DFT results

Q: What does SG4 give for a neutral interstitial C atom (Cᵢ) in ScZnGaAl (Pmmm) (supercell of 32 atoms)?
A: The average DOS within approximately ±0.4 eV of the Fermi level is 0.311 states/eV per atom.

Task: estimate the vdW-DF3-opt1 result for BiSb₃O₂S₄ (Cm).
Answer: theoretical band gap Eg 1.31 eV

Q: What does PBEsol give for Mg2Cd2ZnS3Se2 (Cm)?
A: The ΔHf is -0.92 eV/atom.

Task: estimate the PBEsol result for a neutral S vacancy defect (Vac_S) (3-fold site) in Rh₃S₈ (R3̄) (supercell of 33 atoms).
Answer: average DOS within approximately ±0.4 eV of the Fermi level 0.298 states/eV per atom

Q: What does r2SCAN-L give for a neutral Se vacancy defect (Vac_Se) (site 3 of 3) in WSn₃S₄Se₄ (Cm) (supercell of 24 atoms)?
A: The average DOS within approximately ±0.4 eV of the Fermi level is 0.389 states/eV per atom.

Q: What does MVS give for MnGa₁₂ (Im3̄)?
A: The average DOS within approximately ±0.4 eV of the Fermi level is 0.374 states/eV per atom, the spin polarisation of the electronic states near the Fermi level is -8.22 % and the largest local spin magnetic moment μ_spin is 3.570 μ_B.

Q: What does HSE06 give for a neutral Se-on-Hg antisite (next to 4 Te) in Hg2ZnSeTe2 (P3m1) (24-atom cell)?
A: The theoretical largest spacing between adjacent energy levels near the Fermi level is 0.405 eV, the theoretical HOMO-LUMO energy gap ΔEHL is 0.405 eV, the net magnetic moment of the simulation cell (spin only) is 2 μ_B and the largest local spin magnetic moment μ_spin is 0.586 μ_B.

Q: What does LDA give for the (010) surface of Ag₂MnCr₂S₆ (C2/m) (10.2 Å thin film)?
A: The electron affinity χ is 4.97 eV.

Q: What does SOGGA give for a slab model of the (110) surface of Rb₂MnCu₂Te₄ (thickness t ≈ 8 Å (ordered-cell indices))?
A: The work function φ is 4.12 eV.

Task: estimate the HSE06 result for ordered In₀.₁₂₅Al₀.₁₂₅Ga₀.₇₅Sb (Pm) (pair in the middle configuration).
Answer: d_min(Al–Al) 6.232 Å

Q: What does HSE06 give for Y-site La (La_Y) in YCu₃Al₂ (Cmcm) (on 1 of 4 sublattice sites)?
A: The average DOS within approximately ±0.4 eV of the Fermi level is 0.330 states/eV per atom.

Task: estimate the r2SCAN+rVV10 result for NiAuSnSb (P3m1).
Answer: average DOS within approximately ±0.4 eV of the Fermi level 0.406 states/eV per atom

Task: estimate the r²SCAN result for SrPdP (Amm2).
Answer: crystal density 5.652 g/cm³, mean NN distance 2.681 Å, lattice parameter a 4.457 Å, b-axis lattice constant 4.139 Å, lattice parameter c 7.168 Å and avg. distance from Sr to its 10 NNs 3.267 Å

Task: estimate the r²SCAN result for HfZr₄C₄N (I4/mmm).
Answer: average volume per atom 12.8 Å3/atom

Q: What does r²SCAN give for Na₃TeF (Pm3̄m)?
A: The lattice parameter a is 4.660 Å.
In the lab, Na3TeF (Pm-3m) shows a = 4.703 Å (powder, X-ray diffraction).

Task: estimate the rVV10 result for Pt₉ZnIn₂ (P4/mmm).
Answer: average DOS within approximately ±0.4 eV of the Fermi level 0.723 states/eV per atom

Q: What does r²SCAN give for a neutral Sn vacancy defect (Vac_Sn) in Ba₄SrSn₃O₁₂ (Im3̄m) (supercell of 40 atoms)?
A: The average DOS within approximately ±0.4 eV of the Fermi level is 0.931 states/eV per atom.

Q: What does r²SCAN give for Mo₃Ru₂Ni (P6̄m2)?
A: The average volume per atom is 14.1 Å3/atom.

Task: estimate the r²SCAN result for the (010) surface of OsBiSe (P21/c) (12.8 Å film).
Answer: mean NN distance 2.516 Å, film thickness (nucleus to nucleus) 11.66 Å and shortest interatomic distance d_min 2.351 Å

Task: estimate the r2SCAN+SOC result for neutral Si on the Mg site (Si_Mg) in Mg₂LaSi₂ (P4/mmm) (supercell of 40 atoms).
Answer: average DOS within approximately ±0.4 eV of the Fermi level 0.341 states/eV per atom

Task: estimate the r²SCAN result for Se-site Sb (Sb_Se) in BaYAgSSe₂ (Cmcm) (on 1 of 12 sublattice sites) (remark: doubtful).
Answer: net magnetic moment of the simulation cell (spin only) 1 μ_B and largest local spin magnetic moment μ_spin 0.281 μ_B

Task: estimate the HSE12s result for the (101) surface of LaAuO (P4/nmm) (10.6 Å thin film).
Answer: theoretical band gap Eg 0.82 eV

Q: What does PBEsol give for a neutral W vacancy in HfWSi (Pnma) (24-atom cell)?
A: The average DOS within approximately ±0.4 eV of the Fermi level is 0.378 states/eV per atom.

Task: estimate the LDA+SOC result for Mn₃FeNi₂ (P4/mmm).
Answer: average DOS within approximately ±0.2 eV of the Fermi level 1.207 states/eV per atom, largest local spin magnetic moment μ_spin 3.205 μ_B and largest single-atom μ_orb (magnitude) 0.045 μ_B